ZnSeF(100) in C2 (10.2 Å slab) was studied in HSEsol (remark: doubtful: it includes the strain energy of another functional's geometry), where its surface energy σ equals 0.34 J m⁻².

Within r2SCAN, a substitutional Be impurity at the Ga site (site 2 of 2) in CaGa<sub>4</sub>O<sub>7</sub> in C2/c (1/8 substitution) is found to have a net μ<sub>spin</sub> per cell of 1 μ_B and a largest local magnetic moment (spin contribution) of 0.191 μ_B.

PbCdSn<sub>2</sub>Te<sub>4</sub> in C2/m was studied in PBEsol (remark: without LO-TO splitting), where its ω<sub>max</sub>(Γ) equals 116 1/cm.

Within r2SCAN, a substitutional Al impurity at the Ga site (next to 8 Ga and 4 Hf) in ordered Hf<sub>0.5</sub>Zr<sub>0.5</sub>Ga<sub>3</sub> in P4/mmm (1/24 substitution) is found to have a lattice parameter a of 4.067 Å, a unit cell dimension c of 8.191 Å, an average nearest-neighbor distance at the 12-coordinate dopant site of 2.865 Å and a change in cell volume per atom of -0.006 %.

A substitutional Ge impurity at the As site in ordered GaP<sub>0.75</sub>As<sub>0.25</sub> in P222<sub>1</sub> (1/4 substitution) was studied in MACE-MPA-0 (machine-learned potential), where its ΔE<sub>sub</sub> equals 0.92 eV.

La3CoGa3Ge2 in P-62m was studied in r2SCAN, where its electronic DOS in a window of about ±0.2 eV centered on the Fermi energy equals 0.375 states/eV per atom, its DOS spin polarization near E<sub>F</sub> equals 22.48 % and its largest local magnetic moment (spin contribution) equals 0.824 μ_B.

Within PBEsol, a free-standing 2D crystal of PbFAt is found to have an EA of 4.22 eV.

Within PBEsol, Ag<sub>2</sub>SbTe<sub>2</sub>Se(110) in Cmc2<sub>1</sub> (12.4 Å slab) is found to have a vacuum work function of 5.08 eV.

Within HSE06, a neutral vacancy on the Ni sublattice (site 2 of 2) in CoPtNi<sub>6</sub> in P-6m2 (24 atoms/cell) (remark: doubtful: the cells may be in different spin or electronic states, so their differences needn't come from the stated change) is found to have an electronic DOS in a window of about ±0.4 eV centered on the Fermi energy of 0.278 states/eV per atom, a DOS spin polarization near E<sub>F</sub> of -24.17 %, a net μ<sub>spin</sub> per cell of 21.87 μ_B and a largest local magnetic moment (spin contribution) of 2.245 μ_B.

Within r²SCAN-L, a substitutional Ir impurity at the Pt site (4-fold site) in Y<sub>2</sub>FePt<sub>3</sub>Ge<sub>4</sub> in P-4m2 (1/12 substitution) is found to have an electronic DOS in a window of about ±0.4 eV centered on the Fermi energy of 0.489 states/eV per atom.

As measured, MnZn (Pm-3m) has a volume of 14.47 Å³/atom (diffraction). Within PBEsol, MnZn in Pm-3m is found to have a volume per atom of 12.7 Å3/atom.

Ta<sub>3</sub>W<sub>4</sub>Mo(110) in P4/mmm (4.5 Å slab) was studied in HSE06, where its electronic DOS in a window of about ±0.2 eV centered on the Fermi energy equals 1.025 states/eV per atom.